Calculated properties

ordered ZnSe0.25S0.75 (P-43m) / r2SCAN / calculated VBM–CBM gap 2.41 eV
Zr2VMoGa2 (P-4m2) / LDA / average volume per atom 16.6 A^3/atom
ordered ScSi0.5Ge0.5Se3 (R3) / MACE-MPA-0+D3(BJ) (machine-learned potential) (remark: without LO-TO splitting) / highest phonon wavenumber at q = 0 (without LO–TO splitting) 449 cm^-1
Ga3BNAs3 (Pmm2) / PBEsol / bulk elastic modulus 101 GPa
SrMgAgBi (F-43m) / r2SCAN / lowest zone-centre optic mode frequency (negative when imaginary) 56.18 cm^-1
RbIn2TlSe4 (P-6m2), ε_biax = -1% in the (10-10) plane / TPSS / calculated VBM–CBM gap 0.77 eV
CaTi2Ir3 (P4/mmm) / SevenNet-0 (machine-learned potential) / bulk elastic modulus 142 GPa
ordered AlSb0.5As0.5 (P4/mmm), +2.4% uniaxial strain parallel to [110] / r2SCAN / lattice parameter along the a axis 3.949 Å / length of lattice vector c 5.463 Å / crystallographic density Dx 4.887 g cm⁻³ / ⟨dNN⟩ 2.731 Å / shortest Al nearest-neighbour distance 2.731 Å / longest Al–X distance (X = first-shell neighbor) 2.834 Å
LiAsSe2 (R3m) / PBEsol (remark: doubtful) / average high-frequency dielectric constant 16.25 / static refractive index n(0) averaged over directions 4.031
Hf4RhIn (P4/mmm) / LDA / average volume per atom 19.3 A^3/atom
Mn2CoZn (P4mm) / r2SCAN / lattice parameter along the a axis 2.991 Å / length of lattice vector c 6.016 Å / crystallographic density Dx 7.225 g cm⁻³ / ⟨dNN⟩ 2.528 Å
FeB2 (Pnma), at 10 GPa / r2SCAN / average volume per atom 6.9 A^3/atom [measured: FeB2 (P6/mmm) at ambient pressure: volume 8.12 Å³/atom (diffraction)]